How well do first-principles methods describe Mn2CoGa (F-43m)?

### Net moment
| source | value | notes |
|---|---|---|
| PBEsol+SOC | 1.81 μB/atom | calculated |
| HSE06 | 2.515 μB/atom | calculated |
| rSCAN | 1.995 μB/atom | calculated |
| AM05 | 1.689 μB/atom | calculated |
| r2SCAN | 0.48 μB/atom | calculated |
| LAK | 1.994 μB/atom | calculated |
| MS-PBEl | 2 μB/atom | calculated |
| mBEEF | 2.002 μB/atom | calculated |
| measured | 0.512 μB/atom | at 2 K, by magnetometry, on a single crystal |

### Lattice constant a
| source | value | notes |
|---|---|---|
| r2SCAN | 5.893 Å | calculated |
| measured | 5.862 Å | polycrystal, powder XRD |
| measured | 5.865 Å | X-ray diffraction |
| measured | 5.869 Å | 295 K, powder X-ray diffraction |

### Band gap
| source | value | notes |
|---|---|---|
| MS-PBEl | 0.00 eV | calculated |
| MS2 | 0.00 eV | calculated |
| HSE06 | 0.00 eV | calculated |
| r2SCAN | 0.00 eV | calculated |
| rSCAN | 0.00 eV | calculated |
| mBEEF | 0.00 eV | calculated |
| OFR2 | 0.00 eV | calculated |
| AM05 | 0.00 eV | calculated |
| WC | 0.00 eV | calculated |
| LAK | 0.00 eV | calculated |
| PBEsol+SOC | 0.00 eV | calculated |
| PBEsol+DMFT | 0.00 eV | calculated |
| measured | 0 eV | metallic, no gap |